DFT results

Within GGA-PBEsol, VIr4Pd3 [I4/mmm] (on the lattice of VIr4Ni3) is found to have a C33 of 693.0 GPa, a C44 of 296.1 GPa, an isotropic Poisson ratio (VRH) of 0.310, an aggregate compressional wave velocity V_P of 6.447 km s⁻¹, a transverse elastic wave velocity in the polycrystal of 3.384 km s⁻¹ and a θ_D from the mean sound velocity of 484.9 K.
tetragonal PbAgSeBr [P4/nmm] was studied in r²SCAN+rVV10, where its atomic volume equals 37 Å3/atom.
Within r²SCAN, trigonal IrMo₂O₆ [P3̄m1] (under 5 GPa pressure) (remark: not the ground state) is found to have a volume change of -1.622 %.
Within HISS, RhPt5Ru4 [P4/mmm] (remark: doubtful) is found to have an average DOS within approximately ±0.2 eV of the Fermi level of 0.978 states/eV per atom.
Measurements on Si3N4 (amorphous) find an electron mass of 0.5 m_e (film, approximate value). Within HSE06, γ-trisilicon tetranitride (uniaxial [110] strain of -1.6%) (remark: doubtful: the differences between the cells may be largely numerical noise or rounding) is found to have a m_e* of 0.37 m_0.
CsMg3CdP3 [Pmm2] was studied in GGA-PBEsol (remark: without LO-TO splitting), where its highest phonon wavenumber at q = 0 (without LO–TO splitting) equals 354 cm-1.
Within PET-OMat-S (machine-learned potential), orthorhombic Hg₂PbSTe₂ [Imm2] is found to have an atomic volume of 37 Å3/atom.
As measured, C14H16Cl2N2O6 (P-1) has a = 4.966, b = 7.477, c = 11.845 Å (single crystal, 180 K, single-crystal X-ray diffraction, on the paper's own axes). Within r²SCAN+D3(BJ), triclinic C₁₄H₁₆Cl₂N₂O₆ [P1̄] (under 1 GPa pressure) is found to have a unit cell dimension a of 4.874 Å, a lattice parameter b of 6.895 Å, a cell length c of 11.55 Å, a volumetric mass density of 1.786 g/cm3, an average distance from each atom to its closest neighbor of 1.161 Å and a shortest H–neighbor distance in the first coordination shell of 1.019 Å.
Within SevenNet-0 (machine-learned potential), MoPdS4 [P21/c] (remark: without LO-TO splitting) is found to have a highest phonon wavenumber at q = 0 (without LO–TO splitting) of 356 cm-1.
tetragonal Co₆BSnPb [P4₂/mmc] was studied in r²SCAN, where its magnetization M equals 0.8 μB per atom.
rhombohedral HgPbSSe [R3̄m] was studied in GGA-PBEsol, where its formation energy from the elements equals -0.3 eV per atom.
tetragonal ordered FeS₀.₅Te₀.₁₂₅Se₀.₃₇₅ [I4mm] ([100] axis strained by +3.6%, remaining dimensions unchanged) was studied in r²SCAN+D3(BJ), where its average DOS within approximately ±0.4 eV of the Fermi level equals 0.628 states/eV per atom, its elastic strain energy equals 9.410 meV per atom and its uniaxial stress (tension positive) equals 5.020 GPa.
CuCo7 [P-6m2] was studied in SevenNet-l3i5 (machine-learned potential) (remark: without LO-TO splitting), where its highest phonon wavenumber at q = 0 (without LO–TO splitting) equals 247 cm-1.
Within GGA-PBEsol, trigonal Pb₃P₂Se₆ [P3̄] (uniaxial [11̄00] strain of +2%) is found to have a m_e* of 0.35 m_0.
Within rSCAN, monoclinic PtHfSr₂O₆ [C2/m] (under 10 GPa pressure) is found to have a calculated energy band gap of 2.3 eV.
Experiment gives GaAs (cubic, F-43m) an electron mass of 0.067 m_e (300 K). WZ gallium monoarsenide was studied in r²SCAN, where its m_e* equals 0.05 m_0.
tetragonal CoCrMn₁₄ [P4/mmm] (under 12 GPa pressure) was studied in GGA-PBEsol, where its atomic volume equals 10 Å3/atom.
Hf2VWNi2Si6 [Cm] was studied in GGA-PBEsol, where its atomic volume equals 14 Å3/atom.
Experiment gives SnNb2O6 (C2/c) a volume of 12.87 Å³/atom (diffraction). SnNb2O6 [C2/c] was studied in r²SCAN, where its atomic volume equals 13 Å3/atom.
rhombohedral Cu₂AuBa [R3̄m] was studied in HSE06, where its θ_D from the mean sound velocity equals 157.8 K.
tetragonal Pd₄Nb₃ [I4/mmm] was studied in MACE-MPA-0 (machine-learned potential), where its formation energy from the elements equals -0.3 eV per atom.
RbK2FeF6 [P21/c] was studied in r²SCAN, where its maximum spin magnetic moment on a single atom equals 4.290 μ_B.
Within MACE-MPA-0 (machine-learned potential), tetragonal CuLiSO₄ [I4̄] is found to have an atomic volume of 13 Å3/atom.
rhombohedral CrLa₂MgO₆ [R3̄] (ε_biax = -0.8% in the (0001) plane) was studied in WC, where its magnetization M equals 0.2 μB per atom.